Simulation summary

According to vdW-DF2, the sodium barium copper sulfide NaBa2Cu3S5 (C2/m) has a cell volume per atom of 24 Å3/atom. In the lab, it shows a volume of 21.12 Å³/atom (150 K, diffraction).
At the GGA-PBEsol level, skutterudite CoAs3 (Im-3) shows a cell volume per atom of 17 Å3/atom. Experimentally, CoAs3 (Im-3) has a volume of 17.20 Å³/atom (diffraction).
According to r2SCAN+rVV10, Pb2NbO2(SeO3)2Cl (P21) has a cell volume per atom of 16 Å3/atom. Experiment gives it a volume of 16.40 Å³/atom (293 K, diffraction).
At the GGA-PBE level, hexagonal InGaO3 shows a cell volume per atom of 12 Å3/atom. When it is measured, the volume is 11.42 Å³/atom (diffraction).
At the vdW-DF-cx level, magnesite (MgCO3) (R-3c) shows a cell volume per atom of 9 Å3/atom. Measurements on MgCO3 (R-3c) find a volume of 9.31 Å³/atom (diffraction).
According to r2SCAN+rVV10, Bi2O2Se (I4/mmm) has a cell volume per atom of 18 Å3/atom. Experimentally, Bi2O2Se (I4/mmm) has a volume of 18.49 Å³/atom (diffraction).
According to HSE, B2 LaMg has a cell volume per atom of 32 Å3/atom. In experiments on it, the volume is 31.17 Å³/atom (diffraction).
At the PBE0 level, type-II clathrate Na3Si17 shows a cell volume per atom of 20 Å3/atom.
According to HSE, vacancy-ordered double perovskite Cs2TeI6 has a cell volume per atom of 48 Å3/atom.
At the optB86b-vdW level, KSb5S8 (Pc) shows a cell volume per atom of 26 Å3/atom.
According to optB86b-vdW, Li2In2SiSe6 (Cc) has a cell volume per atom of 25 Å3/atom. As measured, it has a volume of 25.07 Å³/atom (296 K, diffraction).
At the LDA level, MnTiO3-I shows a cell volume per atom of 10 Å3/atom. Experiment gives it a volume of 10.89 Å³/atom (diffraction).
At the RPBE level, brown phase BaNd2CuO5 shows a cell volume per atom of 15 Å3/atom. Experiment gives BaNd2CuO5 (P4/mbm) a volume of 14.52 Å³/atom (diffraction).
At the r2SCAN-L level, cotunnite-type PbBr2 (Pnma) shows a cell volume per atom of 31 Å3/atom. When it is measured, the volume is 30.32 Å³/atom (diffraction).
According to r2SCAN+D3, LiTi2O4 spinel has a cell volume per atom of 10 Å3/atom. In experiments on it, the volume is 10.55 Å³/atom (diffraction).
At the PBE0 level, Hg2SO4 (P2/c) shows a cell volume per atom of 18 Å3/atom. When it is measured, the volume is 16.59 Å³/atom (295 K, diffraction).
At the r²SCAN level, cubic elpasolite Cs2KMnF6 shows a cell volume per atom of 18 Å3/atom.
According to B3LYP, Heusler Ni2NbSn has a cell volume per atom of 15 Å3/atom. In the lab, it shows a volume of 14.74 Å³/atom (diffraction).
According to PET-OMATPES (a learned potential that was trained on r2SCAN), at its own relaxed structure and not DFT's, monazite LaPO4 has a cell volume per atom of 13 Å3/atom. Measurements on it find a volume of 12.79 Å³/atom (diffraction).
At the RPBE level, Ti2SnC MAX phase shows a cell volume per atom of 15 Å3/atom.
At the HSEsol level, Nb shows a cell volume per atom of 18 Å3/atom. When Nb (Im-3m) is measured, the volume is 18.07 Å³/atom (diffraction).
According to r2SCAN+rVV10, Zr2InC MAX phase (P63/mmc) has a cell volume per atom of 18 Å3/atom.
According to HSEsol, avicennite (Tl2O3) has a cell volume per atom of 14 Å3/atom. In experiments on it, the volume is 14.61 Å³/atom (diffraction).
According to PET-OMat (a learned potential that was trained on PBE), at its own relaxed structure and not DFT's, Mn3Si (Fm-3m) has a cell volume per atom of 11 Å3/atom. Measurements on Mn3Si (Fm-3m) find a volume of 11.67 Å³/atom (diffraction).